Simulation summary

crystal & symmetry & case & theory & bulk modulus [GPa] & expt. \\
\hline
NaMnVO$_4$ & Pnma, no. 62 & - & r2SCAN+U & 86 & - \\
ZrCo$_4$Al & F-43m, no. 216 & spin-unpolarized & DFT (r2SCAN) & 211 & - \\
Ni$_2$Bi$_3$ & P6$_3$/mmc, no. 194 & - & DFT (r2SCAN) & 62 & - \\
MnCr$_2$O$_8$ & P-1, no. 2 & - & r2SCAN+U & 23 & - \\
SrCaLaBiO6 & Pc & - & r2SCAN+rVV10 & 123 & - \\
Mg6Se5S & P31m & - & DFT (r2SCAN) & 51 & - \\
TiSeCl & Pnma, no. 62 & - & r2SCAN+D4 & 29 & - \\
BaZn$_2$O$_3$ & Cmc2$_1$, no. 36 & - & r2SCAN+rVV10 & 103 & - \\
InSbTe$_3$ & R3m, no. 160 & - & r2SCAN+rVV10 & 30 & - \\
CaWN$_3$ & C2/m, no. 12 & - & DFT (r2SCAN) & 125 & - \\
LiNi$_4$Zn$_8$ & I4/mmm, no. 139 & - & DFT (r2SCAN) & 106 & - \\
spinel cobalt chromite & Fd-3m, no. 227 & - & DFT (r2SCAN) & 201 & bulk modulus 209 GPa (powder, synchrotron XRD in diamond anvil cell) \\